- BaAgAl (P4/nmm), constrained to the BaAgSn lattice: DFT-PBEsol ρ × λ parallel to the c axis 34.52 10⁻¹⁶ Ω m²
- RaPbSeO6 (P312): DFT-PBEsol lowest ω_opt(Γ) (< 0 if imaginary) 76.18 cm-1, average ε∞ 4.219, zero-frequency electronic refractive index (directional average) 2.054
- PoGa2S4 (I4/m): DFT-PBEsol C33 94.80 GPa, C44 16.23 GPa, highest phonon frequency at q = 0 for the cell used in the calculation 392.1 cm-1, Poisson's ratio (Hill) 0.132, longitudinal wave speed cL in a polycrystal 3.170 km/s, transverse sound velocity vt of the polycrystalline aggregate 2.064 km/s
- 2H-NbS2 (P63/mmc): rev-vdW-DF2 lowest ω_opt(Γ) (< 0 if imaginary) 31.31 cm-1
- BaRu2S4O2 (C2): DFT-PBEsol E_form -0.89 eV/atom
- CdGa3 (P4/mmm): DFT-PBEsol Debye characteristic temperature from elastic data 126.3 K
- Fr5HBr4 (I4/m): DFT-r2SCAN calculated density 4.854 g/cm3, average distance from each atom to its closest neighbor 3.524 angstrom, a-axis length 11.54 angstrom, cell length c 7.376 angstrom, mean Br-site bond distance (CN = 6) 3.709 angstrom
- Sr2YLuAg2Se6 (Cm): DFT-r2SCAN calculated density 6.030 g/cm3, average distance from each atom to its closest neighbor 2.805 angstrom, a-axis length 18.01 angstrom, b-axis length 4.105 angstrom, cell length c 8.636 angstrom, lattice angle β of the conventional cell 103.2 deg
- Ga4SnSb2Te (I-42m): DFT-r2SCAN (remark: without LO-TO splitting) highest phonon wavenumber at q = 0 (without LO–TO splitting) 238 cm-1
- Ra2LaRuO6 (Fm-3m): DFT-r2SCAN (remark: not the ground state; doubtful) hole eff. mass (directional harmonic avg.) 2.410 m0
- MgCd3SeTe3 (P3m1), -1.5% strain applied along the [11-20] axis: DFT-HSE06 calculated minimum vertical band gap 1.353 eV, energy relative to the unstrained structure 0.967 meV atom⁻¹, applied uniaxial stress (σ > 0 for tension) -0.618 GPa
- SrCa2I6 (P-6): DFT (LDA) (remark: doubtful: the cell and its end members may not have kept one structure) energy of mixing ΔE_mix (reference states: SrI2 and CaI2, both in space group P-62m) -3.644 meV atom⁻¹
- cubic SrRuO3 (Pm-3m): MACE-MPA-0 (machine-learned potential) V/N 12.6 Å^3/atom [experiment: SrRuO3 (Pnma): volume 12.08 Å³/atom (diffraction)]
- ordered SrSe0.5Te0.5 (R3m): DFT-r2SCAN calculated density 4.593 g/cm3, average distance from each atom to its closest neighbor 3.210 angstrom, a-axis length 4.506 angstrom, cell length c 23.55 angstrom, shortest distance between strontium and a neighbouring atom 3.157 angstrom
- wurtsalt ZnZrN2 (P3m1), +3% biaxial strain in the (0001) plane, other dimensions held: HSEsol calculated minimum vertical band gap 3.451 eV
- ordered CdS0.25Se0.75 (Pmn21), pressure: 1.5 GPa: DFT-HSE06 calculated band gap 1.75 eV
- HfNb2Al (P4/mmm), constrained to the TaNb2Al lattice: DFT-r2SCAN electronic density of states near the Fermi level (within about 0.2 eV) 0.872 states/eV per atom, ⟨vF⟩ 3.303 10⁵ m/s, Drude ħω_p (rms average over x, y and z) 4.338 eV, bare in-plane plasma frequency ωp,ab 4.243 eV, intraband plasma frequency ωp (E ∥ c) 4.521 eV, direction-averaged resistivity scaling figure of merit (ρ0λ) 10.36 10⁻¹⁶ Ω m²
- HfSnO4 (Cmmm), at 9 GPa: PET-MAD-S 1.6 (machine-learned potential) V/N 11.9 Å^3/atom
- KRbLaYTe4 (P2/m), +1.6% biaxial strain in the (001) plane, other dimensions held: DFT-HSE06 average distance from each atom to its closest neighbor 3.291 angstrom, shortest La–X distance (X in the first shell) 3.238 angstrom, longest La bond length in the first coordination shell 3.253 angstrom
- ScYInGa (P4mm), constrained to the LaYInGa lattice: HISS+SOC calculated band gap 0.00 eV
- LaSnSbS6 (P312): DFT-PBEsol lowest ω_opt(Γ) (< 0 if imaginary) 54.38 cm-1
- InGa3As4 (Pmm2), +1% biaxial strain in the (010) plane, other dimensions held: HISS calculated minimum vertical band gap 1.281 eV, energy relative to the unstrained structure 2.676 meV atom⁻¹, mean in-plane normal stress in the tension-positive convention 1.768 GPa [experiment: In0.25Ga0.75As (alloy, F-43m): band gap 1.18 eV (film, strained on GaAs, optical measurement)]
- Ti4PAsBiSb (P2/m): DFT-PBEsol electronic density of states near the Fermi level (within about 0.2 eV) 0.640 states/eV per atom
- Ca2ScAuO6 (Fm-3m): vdW-DF3-opt1 (remark: doubtful) hole eff. mass (directional harmonic avg.) 2.090 m0
- CdGaAlSeS2Te (P1), constrained to the MgGaAlSeS2Te lattice: DFT-r2SCAN average distance from each atom to its closest neighbor 2.376 angstrom, mean Cd-site bond distance (CN = 4) 2.646 angstrom
- NbCo2Pt (Fm-3m): optB88-vdW E_form -0.19 eV/atom
- TiMoNi (Fmmm): DFT-PBEsol electron-phonon resistivity at 300 K 47.6 micro-ohm cm
- GaSc2Au (Fm-3m): r²SCAN+SOC E_form -0.78 eV/atom
- Pb7S5SeTe (R3m): DFT-r2SCAN (remark: doubtful) electron band mass 0.18 m0
- LaYMn2Os2P4 (C222): MACE-MPA-0 (machine-learned potential) lowest ω_opt(Γ) (< 0 if imaginary) 56.21 cm-1
- Mg2Zn3SSe4 (R3m), +0.8% biaxial strain in the (10-10) plane: TASK calculated minimum vertical band gap 3.123 eV
- In3Ga3Sb2As3P (Cm): DFT-r2SCAN calculated density 5.396 g/cm3, average distance from each atom to its closest neighbor 2.525 angstrom, a-axis length 15.86 angstrom, b-axis length 4.228 angstrom, cell length c 10.05 angstrom, lattice angle β of the conventional cell 105.8 deg